Computed values

## Hg₃As₂I₂ [C2/m]
MACE-MPA-0+D3(BJ) (machine-learned potential) results
remark: without LO-TO splitting
highest-frequency Γ mode without LO–TO splitting: 204 cm⁻¹

## AgGaTe2 [P-4m2]
PET-OMAD-S (machine-learned potential) results
remark: without LO-TO splitting
highest-frequency Γ mode without LO–TO splitting: 212 cm⁻¹

## Cu₂Zn₄GeSi [P-6m2]
MACE-MPA-0 (machine-learned potential) results
remark: without LO-TO splitting
highest-frequency Γ mode without LO–TO splitting: 270 cm⁻¹

## Cs₂NaNbSe₄ [I-42m]
SevenNet-0 (machine-learned potential) results
remark: without LO-TO splitting
highest-frequency Γ mode without LO–TO splitting: 299 cm⁻¹

## IrZn₂Ge [P6₃/mmc]
SevenNet-l3i5 (machine-learned potential) results
remark: without LO-TO splitting
highest-frequency Γ mode without LO–TO splitting: 192 cm⁻¹

## NiAs-type aluminum arsenide
BEEF-vdW results
remark: without LO-TO splitting
highest-frequency Γ mode without LO–TO splitting: 388 cm⁻¹
measured: AlAs (zinc blende, F-43m): highest zone-centre phonon 363 cm⁻¹ (Raman)

## rhombohedral molybdenum disulphide, P = 2 GPa
LDA results
remark: without LO-TO splitting
highest-frequency Γ mode without LO–TO splitting: 472 cm⁻¹
measured: MoS2 (P63/mmc) at ambient pressure: highest zone-centre phonon 470 cm⁻¹ (300 K, infrared reflectivity)

## In₂Al₂N₃As [Pm]
GGA-PBEsol results
remark: without LO-TO splitting
highest-frequency Γ mode without LO–TO splitting: 624 cm⁻¹